## rhombohedral hafnium niobium titanium carbide (HfNb$_2$TiC$_4$) (space group R3m)
PET-OMat-S (machine-learned potential) results
volume: 11.4 Å³ per atom

## rock-salt CaO (space group Fm-3m), +3% biaxial strain in the (001) plane
r2SCAN+D3(BJ)-ATM results
lowest optical phonon at the zone centre (negative if imaginary): 218.0 cm⁻¹
mean electronic relative permittivity: 3.506
experiment: unstrained CaO (Fm-3m): electronic permittivity 3.4 (from n squared)

## AlN (space group F-43m)
HSE06@PBE results
calculated smallest direct gap: 5.517 eV
experiment: AlN (F-43m): smallest direct gap 5.93 eV (film, spectroscopic ellipsometry)

## monoclinic lithium indium cobalt oxide (Li$_3$In$_2$CoO$_6$) (space group C2/m)
LAK results
remark: doubtful: it includes the strain energy of another functional's geometry
energy of formation: -1.96 eV per atom

## orthorhombic manganese zinc chromium oxide (MnZn$_3$Cr$_8$O$_{16}$) (space group C222)
PBE+U results
energy of formation: -2.29 eV per atom

## MgSc6HfO12 (space group C2)
DFT (r2SCAN) results
mean electron mass: 0.78 electron masses

## orthorhombic PtSi (space group Pnma)
LAK results
calculated band gap: 0.00 eV
experiment: band gap 0 eV (B31, a metal, no gap)

## hexagonal HfB$_2$, +0.8% [0001] uniaxial strain
DFT (r2SCAN) results
volume: 9.9 Å³ per atom
experiment: unstrained HfB2 (P6/mmm): volume 9.90 Å³/atom (diffraction)

## MgZn2O3 (space group Imm2), -2% uniaxial strain along [010]
DFT (PBE) results
energy relative to the unstrained cell: 1.921 meV/atom
uniaxial stress, positive in tension: -2.415 GPa

## Ir2Ni6GeSi3 (space group Pm)
SevenNet-l3i5 (machine-learned potential) results
volume: 12.2 Å³ per atom

## alpha-Si$_3$N$_4$
DFT (PBE) results
remark: doubtful
hole mass (harmonic mean over directions): 1.408 m_e

## cubic TiSiO$_4$ (space group F$\bar{4}$3m)
LAK results
remark: doubtful
hole mass (harmonic mean over directions): 1.663 m_e